{"formula": "CSi5", "sg": "P3m1", "xc": "LDA", "B0 [GPa]": 109}
{"formula": "Ta5NbN3", "sg": "Cm", "case": "biaxial ε∥ = +1%, (001) plane", "xc": "LDA", "volume [Å³ per atom]": 13.0}
{"formula": "AgLi5AlSn", "sg": "R3m", "case": "uniaxial [0001] strain of -0.8%", "xc": "PET-OMAD-S (machine-learned potential)", "volume [Å³ per atom]": 16.5}
{"formula": "Janus SnSSe", "case": "biaxial ε∥ = +1.2%, (0001) plane", "xc": "PBE+D3(BJ)", "computed minimum direct band gap [eV]": 0.927}
{"formula": "LaLu3O6", "sg": "P3m1", "xc": "PBEsol", "hole conductivity effective mass (directional harmonic mean) [m_0]": 1.223}
{"formula": "ordered YIn0.5Ga0.5O3", "sg": "R3", "xc": "PET-OMAD-S (machine-learned potential)", "volume [Å³ per atom]": 12.7}
{"formula": "RuCoNiSi6", "sg": "P3m1", "xc": "SevenNet-l3i5 (machine-learned potential)", "C44 [GPa]": 34.09, "VRH Poisson's ratio": 0.437, "longitudinal sound speed in the polycrystalline material [km s⁻¹]": 6.101, "transverse wave speed cT in a polycrystalline solid [km s⁻¹]": 2.046, "Debye temperature ΘD from the average sound velocity [K]": 289.9}
{"formula": "TiCrN2", "sg": "P3m1", "case": "uniaxial [0001] strain of +0.75%", "xc": "PBE", "average transverse strain [%]": -0.272}
{"formula": "2H-copper indium oxide", "case": "[11-20], [0001] shear strain component = +3.6%", "xc": "PBE0", "computed minimum direct band gap [eV]": 3.182}
{"formula": "B2 ruthenium monoaluminide", "experimental value": "density = 7.95 g/cm³ (B2), a = 2.992 Å (diffraction)", "xc": "PBE", "crystallographic density Dx [g/cm^3]": 7.853, "average nearest-neighbour interatomic distance [Å]": 2.601, "length of lattice vector a [Å]": 3.003, "mean distance between the aluminum site and the 8 closest atoms [Å]": 2.601}
{"formula": "Sc2InGaO6", "sg": "P-3m1", "case": "+1.5% uniaxial strain along [11-20]", "xc": "PBE", "length of lattice vector a [Å]": 3.384, "unit-cell edge length c [Å]": 12.58, "crystallographic density Dx [g/cm^3]": 4.864, "average nearest-neighbour interatomic distance [Å]": 2.071, "shortest In–X distance (X in the first shell) [Å]": 2.219, "first-shell In bond distance (max.) [Å]": 2.252}
{"formula": "ordered Sn0.2Si0.8C", "sg": "Imm2", "case": "biaxial ε∥ = -1%, (001) plane", "xc": "LDA", "computed band gap Eg [eV]": 0.75}
{"formula": "GaAl2P3", "sg": "I-4m2", "case": "-2% biaxial strain in the (100) plane", "xc": "GW (G0W0@PBEsol)", "computed minimum direct band gap [eV]": 2.349}
{"formula": "ordered CrI0.5Br2.5", "case": "2D sheet, strained -1% along both in-plane axes", "xc": "r2SCAN+rVV10", "largest local magnetic moment (spin contribution) [μ_B]": 2.816}
{"formula": "wurtzite zinc monosulfide", "sg": "P63mc", "case": "uniaxial [0001] strain of +2.25%", "experimental value": "unstrained ZnS (2H, P63mc): band gap = 3.91 eV (2 K, gap at Gamma)", "xc": "HSE06@PBE", "computed band gap Eg [eV]": 3.30}
{"formula": "4H-germanium", "xc": "r²SCAN", "computed minimum direct band gap [eV]": 0.259}
{"formula": "L10 PtZn", "sg": "P4/mmm", "case": "biaxial ε∥ = +2%, (001) plane", "xc": "PBE", "lowest zone-centre optic mode frequency (negative when imaginary) [1/cm]": 152.8}
{"formula": "Ir2NiCuAl8", "sg": "C222", "xc": "PBE", "density of states N(E) averaged over approximately EF ± 0.4 eV [states/eV per atom]": 0.439}
{"formula": "Mg2Zn3O5", "sg": "R3m", "case": "-1% biaxial strain in the (10-10) plane", "experimental value": "Zn0.6Mg0.4O (alloy, wurtzite, P63mc): optical gap = 4.35 eV (film, 298 K, direct-gap plot, excitonic edge, barrier layer, optical transmittance)", "xc": "PBEsol", "computed band gap Eg [eV]": 1.27}
{"formula": "TiSnTe4", "case": "sheet", "xc": "PBE+SOC", "electron work function [eV]": 4.96}
{"formula": "Ba2CaTa3O9", "sg": "P4/mmm", "case": "same cell size and shape as Sr2CaTa3O9", "xc": "PW91", "remark": "doubtful", "density of states N(E) averaged over approximately EF ± 0.4 eV [states/eV per atom]": 0.218}
{"formula": "KYS2", "sg": "R-3m", "case": "+0.5% uniaxial strain along [11-20]", "xc": "PET-OMat-S (machine-learned potential)", "strain energy Es [meV atom⁻¹]": 0.160, "applied uniaxial stress (σ > 0 for tension) [GPa]": 0.386}
{"formula": "Na3ScI6", "sg": "Fm-3m", "case": "under 6 GPa pressure", "xc": "PBE", "volume [Å³ per atom]": 33.5}
{"formula": "ordered Sn0.125Si0.875", "sg": "R3", "case": "biaxial ε∥ = -1.5%, (11-20) plane", "xc": "GFN1-xTB (tight binding)", "volume [Å³ per atom]": 20.1}
{"formula": "SiGe", "sg": "Cm", "case": "+3.6% biaxial strain in the (001) plane, other dimensions held", "xc": "Tersoff (force field)", "strain energy Es [meV atom⁻¹]": 33.14, "average in-plane stress (tensile positive) [GPa]": 6.405}
{"formula": "BaHfO2", "sg": "R3m", "xc": "r²SCAN", "remark": "doubtful: the gap is so narrow that the bands may be crossed or inverted", "computed minimum direct band gap [eV]": 0.236}
{"formula": "SnWO5", "sg": "Pmn21", "case": "uniaxial [001] strain of -1.2%", "xc": "PET-OMat-S (machine-learned potential)", "volume [Å³ per atom]": 14.5}
{"formula": "Mn2NiO3", "sg": "P-3m1", "xc": "PBEsol", "total magnetic moment per atom [μB/atom]": 1.73}
{"formula": "ZnHgSeTe", "sg": "P3m1", "xc": "MS2", "remark": "doubtful: it includes the strain energy of another functional's geometry", "formation energy [eV per atom]": -0.32}
{"formula": "LaScAl2O6", "sg": "Imm2", "xc": "PBE", "volume [Å³ per atom]": 10.5}
{"formula": "ordered Ge0.375Si0.625", "sg": "Amm2", "case": "biaxial ε∥ = +4.5%, (001) plane", "xc": "r²SCAN", "volume [Å³ per atom]": 22.2}
{"formula": "perovskite sodium trifluorozincate", "case": "+3% biaxial strain parallel to (001), zero out-of-plane strain", "xc": "r²SCAN", "average nearest-neighbour interatomic distance [Å]": 2.102, "shortest Na–X distance (X in the first shell) [Å]": 2.313, "first-shell Na bond distance (max.) [Å]": 2.831}